First-principles data

Task: estimate the PET-OMAD-S (machine-learned potential) result for RuPt2Ni (P4/mmm, tetragonal) (uniaxial [110] strain of -2.4%).
Answer: volume per atom 13 Å3/atom

Task: estimate the rev-vdW-DF2 result for In4ISe2S (Cm) (at 4 GPa).
Answer: volume per atom 26 Å3/atom

In the lab, unstrained WS2 (P63/mmc) shows a volume of 17.68 Å³/atom (diffraction).
Q: What does GFN1-xTB (tight binding) give for WS2 (P6_3/mmc, hexagonal) (biaxially strained by +1% in the (0001) plane)?
A: The volume per atom is 17 Å3/atom.

Task: estimate the GGA-PBE result for Ga3As2Sb (I-4m2, tetragonal).
Answer: volume per atom 26 Å3/atom

Task: estimate the SCAN result for Zn4S3Se (P3m1) (remark: doubtful: the cell isn't fully relaxed).
Answer: volume per atom 20 Å3/atom

Q: What does GGA-PBEsol give for NaZnHCl2 (Pmmm, orthorhombic) (pressure: 10 GPa)?
A: The volume per atom is 14 Å3/atom.

Q: What does MACE-MPA-0 (machine-learned potential) give for Ga2AlP3 (Cm, monoclinic)?
A: The volume per atom is 21 Å3/atom.

Task: estimate the r²SCAN result for Sr2HfRuO6 (P4/mbm, tetragonal).
Answer: volume per atom 13 Å3/atom

Experiment gives VS (P63/mmc) a volume of 14.21 Å³/atom (diffraction).
Q: What does GGA-PBEsol give for VS (Fm-3m, cubic) (remark: not the ground state)?
A: The volume per atom is 14 Å3/atom.

Q: What does GGA-PBE give for Cu2GaAlO4 (C2/m, monoclinic)?
A: The volume per atom is 11 Å3/atom.

Task: estimate the GGA-PBE result for Hg5S4Se (R3m, rhombohedral).
Answer: volume per atom 28 Å3/atom

Q: What does PBE+D3 give for Al4Se3S (P3m1, trigonal)?
A: The volume per atom is 24 Å3/atom.

Q: What does rev-vdW-DF2 give for ZrW2N3 (P-3m1, trigonal)?
A: The volume per atom is 11 Å3/atom.

Task: estimate the PET-OMat-S+D3(BJ) (machine-learned potential) result for CuGaW2O8 (P2, monoclinic) (biaxially strained by +1.5% in the (010) plane).
Answer: volume per atom 11 Å3/atom

In the lab, unstrained FeS2 (Pnnm) shows a volume of 13.61 Å³/atom (diffraction).
Task: estimate the GGA-PBE result for marcasite FeS2 (biaxially strained by +2% in the (001) plane).
Answer: volume per atom 14 Å3/atom

Task: estimate the PET-OMAD-S (machine-learned potential) result for Na2TaNbO6 (P4/mmm, tetragonal).
Answer: volume per atom 12 Å3/atom

Measurements on unstrained CuInSe2 (I-42d) find a volume of 24.29 Å³/atom (diffraction).
Q: What does PET-OMat-S+D3(BJ) (machine-learned potential) give for chalcopyrite CuInSe2 (biaxially strained by +1% in the (001) plane)?
A: The volume per atom is 24 Å3/atom.

Task: estimate the PET-OMAD-S (machine-learned potential) result for CuAu-I ordered InGaAs2 (P-4m2, tetragonal).
Answer: volume per atom 25 Å3/atom

Q: What does GGA-PBEsol give for MnFe7B4 (Cmm2)?
A: The volume per atom is 9 Å3/atom.

Task: estimate the MEAM (force field) result for PtNi3 (P2/m, monoclinic) (pressure: 12 GPa) (remark: doubtful: it relaxed to a cell whose proportions differ from the given one's by over 8%).
Answer: volume per atom 12 Å3/atom

Q: What does r²SCAN give for Zn2STe (P3m1, trigonal)?
A: The volume per atom is 24 Å3/atom.

Task: estimate the GGA-PBEsol result for ScAl7N8 (Cm, monoclinic).
Answer: volume per atom 11 Å3/atom

Q: What does GGA-PBE give for AuCuCd2Pb2 (F222, orthorhombic)?
A: The volume per atom is 23 Å3/atom.

Task: estimate the GFN1-xTB (tight binding) result for MoSi7C8 (R3m, rhombohedral) (pressure: 6 GPa).
Answer: volume per atom 11 Å3/atom

In the lab, BaTiO3 (Pm-3m) shows a volume of 12.87 Å³/atom (diffraction).
Q: What does PET-OMAD-S (machine-learned potential) give for cubic BaTiO3 (Pm-3m)?
A: The volume per atom is 13 Å3/atom.

Q: What does MACE-MPA-0 (machine-learned potential) give for Sr4N2O (I4/mmm, tetragonal)?
A: The volume per atom is 22 Å3/atom.

Task: estimate the PBE+U result for Gd3Ni2CuPb12 (P-62m, hexagonal).
Answer: volume per atom 27 Å3/atom

Q: What does SevenNet-l3i5 (machine-learned potential) give for Sc2MnFeSi2 (P-4m2, tetragonal)?
A: The volume per atom is 16 Å3/atom.

Task: estimate the GGA-PBE result for CsKTeCl6 (F-43m, cubic).
Answer: volume per atom 33 Å3/atom

Q: What does GGA-PBE give for In3Cu5O4 (C2/m) (at 5 GPa)?
A: The volume per atom is 15 Å3/atom.

As measured, NiWO4 (P2/c) has a volume of 10.65 Å³/atom (diffraction).
Task: estimate the r²SCAN result for monoclinic NiWO4 (collinear AFM, moments changing sign from one (001) plane to the next).
Answer: volume per atom 11 Å3/atom

Q: What does PBEsol+D3(BJ) give for Ga2AlPAs2 (I-4m2, tetragonal) (biaxially strained by -1.2% in the (100) plane)?
A: The volume per atom is 21 Å3/atom.